Computed values

| Crystal | Space group | Case | Functional | Remark | Result | experimental value |
|---|---|---|---|---|---|---|
| ordered Sc₀.₅In₀.₂₅Al₀.₂₅N | R3̄m, No. 166 | (0001) biaxial strain, ε = -0.75% | DFT (r2SCAN) | - | calculated minimum direct band gap 2.452 eV | - |
| α-WSnO₄ | - | - | DD-RSH-CAM | - | calculated minimum direct band gap 2.734 eV | WSnO4 (β, P213): band gap = 2.7 eV (approximate) |
| TiSnPtS₆ | R3, No. 146 | at a pressure of 2 GPa | DFT (LDA) | - | volume per atom 18.4 Å3/atom | - |
| cubic perovskite CsCaCl₃ | - | - | DFT (PBEsol) | - | enthalpy of formation -2.34 eV atom⁻¹ | - |
| Ir₂CoNi | I4̄m2, No. 119 | - | hybrid DFT (HSE06) | doubtful: a missing or small moment may come from starting with too little spin, or none | lowest zone-center optical phonon frequency (negative if imaginary) 154.2 cm-1 | - |
| SrIn₅ | F4̄3m, No. 216 | - | PET-OMAD-S (machine-learned potential) | - | lowest zone-center optical phonon frequency (negative if imaginary) 14.19 cm-1 | - |
| Hf₂ZrCN | R3m, No. 160 | - | DFT (PBEsol) | - | volume per atom 14.3 Å3/atom | - |
| Mg2CdZn2S5 | R3m | - | DFT (r2SCAN) | without LO-TO splitting | highest phonon wavenumber at q = 0 (without LO–TO splitting) 407 cm-1 | - |
| RuBr₃ | C2/m, No. 12 | - | r2SCAN+rVV10 | - | largest atomic spin magnetic moment 0.790 μB | RuBr3 (BiI3-type honeycomb, R-3): ordered moment = 0.74 μB (for Ru, 3 K, neutron powder diffraction) |
| TiMoC | Cm, No. 8 | - | hybrid DFT (HSE06) | doubtful: it includes the strain energy of another functional's geometry | enthalpy of formation -0.56 eV atom⁻¹ | - |
| AgHfPd | P4/nmm, No. 129 | - | BEEF-vdW | - | enthalpy of formation -0.39 eV atom⁻¹ | - |
| YAgSeS | P3m1 | -0.5% biaxial strain in the (0001) plane | r2SCANh | - | calculated minimum direct band gap 2.798 eV | - |